Calculated properties

1. orthorhombic Zn2Cs2SbP in Pmmn: PET-OMAD-S (machine-learned potential) energy relative to the P-6m2 order with 0% unlike pairs -37.25 meV/atom
2. NbRuCoAl in F-43m: r²SCAN density of states within about 0.2 eV of the Fermi level 0.356 states/eV per atom, mean Fermi velocity 3.671 10⁵ m/s, spin polarisation near the Fermi level 98.68 %, shear modulus (Hill average) 96.84 GPa, Young's modulus (Hill average) 252.5 GPa, elastic constant C11 305.1 GPa
3. cubic Pt2Mg in Fd-3m: LDA formation energy -0.5 eV per atom
4. MnC18N5H16O4 in P-1: r2SCAN+SOC magnetic moment 0.1 μB per atom
5. pyrite-type PtO2, +2.4% (111) biaxial strain: mBEEF calculated band gap 0.0 eV; vs observed: PtO2 (P-3m1): band gap 1.3 eV (film, optical)
6. CsRbH2Cl4 in I422, at 1 GPa: HSE electron effective mass 0.43 electron masses
7. tetragonal BePb2STe2 in I4/mmm, at p = 4.5 GPa: PET-OMat-S (machine-learned potential) volume 27 Å³ per atom
8. hexagonal Ni3W in P6_3/mmc, +3.6% (11-20) biaxial strain: GGA-PBEsol reflectance at 589 nm 66.45 %, refractive index at 589 nm 4.562, extinction coefficient at 589 nm 4.843, refractive index at 193 nm 1.027, extinction coefficient at 193 nm 2.112
9. trigonal Ga2MnS4 in P-3m1: LDA (remark: not the ground state) density of states within about 0.2 eV of the Fermi level 0.267 states/eV per atom, spin polarisation near the Fermi level 32.15 %, largest spin moment on one atom 4.038 μB
10. tetragonal SnZnRb2Te4 in I-42m, at the lattice parameters of Rb2CdSnTe4: GGA-PBEsol shear modulus (Hill average) 8.55 GPa, Young's modulus (Hill average) 21.73 GPa, elastic constant C11 28.17 GPa, elastic constant C12 10.04 GPa, elastic constant C13 5.23 GPa
11. tetragonal Al2GeSe in I-42d, -0.8% (001) biaxial strain: r2SCAN+D3(BJ) volume 23 Å³ per atom
12. orthorhombic BiScLa3Sb3 in Amm2: HSE density of states within about 0.2 eV of the Fermi level 0.082 states/eV per atom
13. HfPt2Se4Te2 in Cm: BEEF-vdW volume 27 Å³ per atom
14. Hf4Si2GeZn in P-6m2: HSE density of states within about 0.2 eV of the Fermi level 0.469 states/eV per atom, shear modulus (Hill average) 33.74 GPa, Young's modulus (Hill average) 91.64 GPa, elastic constant C11 124.7 GPa, elastic constant C12 92.97 GPa, elastic constant C13 94.12 GPa
15. orthorhombic TiSiO4 in Pmmm, (001)-plane biaxial strain: -3%, cell clamped out of plane: GGA-PBEsol lowest optical phonon at the zone centre (negative if imaginary) 90.49 cm⁻¹
16. Ni3Ga in I4/mmm, -1.5% uniaxial strain along [110]: SOGGA11 mean Fermi velocity 1.634 10⁵ m/s, energy relative to the unstrained cell 1.487 meV/atom, uniaxial stress, positive in tension -1.875 GPa
17. monoclinic Ir2MnNd2 in C2/m, at the lattice parameters of La2MnIr2: GGA-PBEsol density of states within about 0.4 eV of the Fermi level 2.798 states/eV per atom, spin polarisation near the Fermi level 75.34 %, largest spin moment on one atom 3.292 μB
18. monoclinic SnCaK2O4 in P2/m: r2SCAN+D3(BJ) (remark: doubtful: it includes the strain energy of another functional's geometry) formation energy -2.3 eV per atom
19. Hf2MoPb in P4/mmm: MACE-MPA-0 (machine-learned potential) (remark: without LO-TO splitting) highest zone-center phonon 135 cm⁻¹
20. cubic AlPtTa6 in Pm-3: MACE-MPA-0 (machine-learned potential) shear modulus (Hill average) 93.18 GPa, Young's modulus (Hill average) 242.0 GPa, elastic constant C11 355.3 GPa, elastic constant C12 122.9 GPa, elastic constant C44 80.35 GPa, Poisson's ratio (Hill average) 0.299
21. monoclinic Zn6Cd4TeS3Se6 in Pm: B1WC calculated band gap 1.7 eV
22. CsBi4Te6 in C2/m, -1% biaxial strain in the (100) plane: GGA-PBEsol volume 36 Å³ per atom; vs observed: unstrained CsBi4Te6 (C2/m): volume 36.49 Å³/atom (293 K, diffraction)
23. orthorhombic In2Sr2Se5 in Ima2: PET-OMAD-S (machine-learned potential) volume 29 Å³ per atom
24. C7H8As2O2 in Cc: r2SCAN+D3(BJ) volume 11 Å³ per atom